When rock-salt lanthanum monoxide in Fm-3m ((001) biaxial strain, ε = +1.5%) is calculated with CHGNet 0.3.0 (machine-learned potential), the mean atomic volume is 17.5 Å³ per atom.
We ran MACE-MPA-0 (machine-learned potential) on C1 Hf2 N2 Ti2 in Imm2 and found that its mean atomic volume is 12.4 Å³ per atom.
When Ta2V3 in Fmmm is calculated with r2SCAN, the mean atomic volume is 15.3 Å³ per atom.
We ran PBEsol on magnesium zinc telluride (Mg3ZnTe4) in R-3m and found that its mean atomic volume is 25.0 Å³ per atom.
We ran PBEsol on InF3 in R-3c and found that its mean atomic volume is 15.2 Å³ per atom. Experiment gives it a volume of 15.19 Å³/atom (diffraction).
When niobium molybdenum silicide (NbMo2Si6) in C222 is calculated with LDA, the mean atomic volume is 13.5 Å³ per atom.
When Ge2 Mg1 O4 Sn1 in I4mm is calculated with rVV10, the mean atomic volume is 16.4 Å³ per atom.
When Rb4 Se1 Te1 in R-3m ((11-20) biaxial strain, ε = -3.6%) is calculated with r2SCAN, the mean atomic volume is 45.9 Å³ per atom.
We ran r²SCAN+SOC on lithium magnesium mercury fluoride (Li2MgHgF6) in R3 and found that its mean atomic volume is 11.1 Å³ per atom.
We ran PET-OMat-S (machine-learned potential) on sodium cadmium iridium hydride (NaCdIrH6) in F-43m and found that its mean atomic volume is 9.6 Å³ per atom.
We ran MACE-MPA-0 (machine-learned potential) on the Ti-Nb-Mo compound TiNb2Mo3 in Cmmm and found that its mean atomic volume is 16.7 Å³ per atom.
We ran PET-MAD-S 1.6 (machine-learned potential) on tin silicide (SnSi2) in Imm2 and found that its mean atomic volume is 24.7 Å³ per atom.
When magnesium bismuth oxide (MgBi4O8) in P-1 is calculated with PET-OMAD-S+D3(BJ) (machine-learned potential), the mean atomic volume is 14.7 Å³ per atom.
When As1 Ga3 P1 Sb1 in Imm2 is calculated with r2SCAN, the mean atomic volume is 23.8 Å³ per atom.
When Br2 Cl4 Cs1 Hf1 Rb1 in I-4m2 is calculated with r²SCAN-L, the mean atomic volume is 31.3 Å³ per atom.
We ran PBEsol on tantalum oxide (Ta6O) in C2/m ((001) biaxial strain, ε = -1.2%) and found that its mean atomic volume is 15.8 Å³ per atom.
We ran BEEF-vdW on Ge1 O6 Sc2 Zn1 in P-3m1 and found that its mean atomic volume is 12.9 Å³ per atom.
We ran PBEsol on As1 Ga2 In1 N2 in Cm and found that its mean atomic volume is 15.8 Å³ per atom.
We ran SCAN+rVV10 on thorium thallium indium fluoride (ThTlInF6) in P-6 and found that its mean atomic volume is 16.9 Å³ per atom.
When Sn2C in I-4m2 is calculated with LDA, the mean atomic volume is 21.2 Å³ per atom.
We ran r2SCAN on Hg2 Mg3 S2 Te3 in Imm2 and found that its mean atomic volume is 29.7 Å³ per atom.
When C1 Ge3 Si6 in Cm (+1.5% axial strain in the [001] direction) is calculated with BEEF-vdW, the mean atomic volume is 19.5 Å³ per atom.
When Ge3 Si1 in R3m ((0001) biaxial strain, ε = -3%) is calculated with HSE06, the mean atomic volume is 21.1 Å³ per atom.
We ran HSE06 on the Au-Ag-In compound AuAgIn4 in P4/mmm and found that its mean atomic volume is 24.1 Å³ per atom.
When scandium indium sulfide (Sc2In2S) in R-3m is calculated with HISS, the mean atomic volume is 22.4 Å³ per atom.
We ran PBEsol+D3(BJ) on Sb2 Se1 Sn2 Te4 in Cm and found that its mean atomic volume is 29.7 Å³ per atom.
We ran r²SCAN+SOC on the Ta-Ru-Al compound TaRuAl in Cmcm and found that its mean atomic volume is 15.7 Å³ per atom.
We ran HSE06 on calcium zinc oxide (Ca2ZnO3) in Immm and found that its mean atomic volume is 12.9 Å³ per atom.
We ran PBEsol on indium gallium aluminum antimonide (In2Ga2AlSb5) in Imm2 and found that its mean atomic volume is 31.0 Å³ per atom.
We ran PBEsol on scandium gold selenide (ScAuSe2) in P-3m1 and found that its mean atomic volume is 20.7 Å³ per atom.
We ran HSE06 on the Sc-Ag-Cd compound ScAgCd2 in Fm-3m and found that its mean atomic volume is 20.0 Å³ per atom.
We ran PBEsol on the Zr-Au-Zn compound ZrAuZn2 in P4/mmm and found that its mean atomic volume is 16.9 Å³ per atom.